{"formula": "ordered CdS0.8Te0.2", "sg": "R3m", "xc": "SevenNet-0 (machine-learned potential)", "volume [Å³/atom]": 28}
{"formula": "Hf3Sn3N8", "sg": "R-3m", "xc": "PBEsol", "density [g/cm³]": 9.066, "mean distance to the nearest neighbour [Å]": 2.114, "lattice constant a [Å]": 6.395, "lattice constant c [Å]": 15.57, "mean distance from the Sn site to its first shell of neighbours [Å]": 2.138}
{"formula": "ordered Cd0.2Hg0.8S", "sg": "I-4m2", "xc": "r2SCAN+rVV10", "volume [Å³/atom]": 26}
{"formula": "In2GeSiO7", "sg": "Cm", "xc": "PBEsol", "lattice constant b [Å]": 8.770, "lattice constant c [Å]": 4.848, "density [g/cm³]": 5.352, "mean distance to the nearest neighbour [Å]": 1.764, "β of the conventional cell [°]": 102.0}
{"formula": "BeSe", "sg": "P42/mnm", "xc": "PBEsol", "mean electron effective mass [m_e]": 0.46}
{"formula": "PbAl2HfO6", "sg": "Imm2", "xc": "HSE06@PBE", "theoretical smallest direct gap [eV]": 4.653}
{"formula": "Hf2PbSi", "sg": "Pmn21", "xc": "PET-OMat-S (machine-learned potential)", "lowest optical phonon at the zone centre (negative if imaginary) [cm⁻¹]": 47.25}
{"formula": "SnO2", "sg": "P42/nmc", "xc": "LDA", "volume [Å³/atom]": 11, "experiment": "SnO2 (P42/mnm): volume 11.92 Å³/atom (diffraction)"}
{"formula": "ordered Cd0.5Zn0.5Te", "sg": "P3m1", "case": "(0001) in-plane biaxial strain of +3%", "xc": "HSE06", "theoretical band gap [eV]": 1.6}
{"formula": "ordered CdS0.5Se0.5", "sg": "P3m1", "case": "uniaxial [0001] strain of +1.5%", "xc": "PBEsol", "energy relative to the unstrained cell [meV/atom]": 1.111, "uniaxial stress, positive in tension [GPa]": 0.982}
{"formula": "MgZn3O4", "sg": "Pmm2", "case": "+1.5% biaxial strain in the (001) plane, other dimensions held", "xc": "PBE", "energy relative to the unstrained cell [meV/atom]": 4.255, "mean in-plane stress, positive in tension [GPa]": 3.763}
{"formula": "Mg2AsCl", "sg": "R3m", "xc": "PET-MAD-S 1.6 (machine-learned potential)", "formation energy [eV/atom]": -1.0}
{"formula": "WSe3", "sg": "P4/nmm", "xc": "r2SCAN", "remark": "doubtful", "density of states within about 0.2 eV of the Fermi level [states/eV per atom]": 0.288}
{"formula": "cubic perovskite CaSnO3", "xc": "PBE", "volume [Å³/atom]": 13, "experiment": "volume 10.97 Å³/atom (diffraction)"}
{"formula": "Y6InAlN8", "sg": "C2/m", "xc": "LAK", "theoretical smallest direct gap [eV]": 1.433}
{"formula": "Cd2Zn", "sg": "P63/mmc", "case": "under 6 GPa", "xc": "PET-OMat-S (machine-learned potential)", "volume [Å³/atom]": 19}
{"formula": "GeSiO4", "sg": "C2", "xc": "PBE", "remark": "doubtful", "hole mass (harmonic mean over directions) [m_e]": 3.290}
{"formula": "CoCuPt", "sg": "P63/mmc", "xc": "MACE-MPA-0 (machine-learned potential)", "bulk modulus [GPa]": 178}
{"formula": "CuCdS2", "sg": "P-4m2", "xc": "r2SCAN", "remark": "doubtful: it includes the strain energy of another functional's geometry", "formation energy [eV/atom]": -0.4}
{"formula": "omega-WB2", "case": "(10-10) in-plane biaxial strain of +0.5%", "xc": "PBE", "lattice constant c [Å]": 14.13, "density [g/cm³]": 12.21, "mean distance to the nearest neighbour [Å]": 1.942, "shortest distance from B to its first shell of neighbours [Å]": 1.739, "longest distance from B to its first shell of neighbours [Å]": 1.861, "strain normal to the (10-10) plane [%]": -0.270, "experiment": "unstrained WB2 (P63/mmc): a = 2.984, c = 13.886 Å (polycrystal, powder XRD); unstrained WB2 (hexagonal): density 12.75 g/cm³"}
{"formula": "TiMoN2", "sg": "P3m1", "xc": "PET-OMat-S (machine-learned potential)", "volume [Å³/atom]": 10}
{"formula": "PtRuGeSi", "sg": "Pm", "xc": "PBEsol", "formation energy [eV/atom]": -0.6}
{"formula": "ilmenite-type MnSnO3", "xc": "r2SCAN", "volume [Å³/atom]": 12, "experiment": "volume 12.02 Å³/atom (diffraction)"}
{"formula": "Ta2TiAl9", "sg": "Fmmm", "xc": "MACE-MPA-0 (machine-learned potential)", "shear modulus (Hill average) [GPa]": 106.3, "Young's modulus (Hill average) [GPa]": 258.5, "Poisson's ratio (Hill average)": 0.216, "longitudinal speed of sound in a polycrystal [km/s]": 7.065, "transverse speed of sound in a polycrystal [km/s]": 4.252, "elastic Debye temperature [K]": 563.2}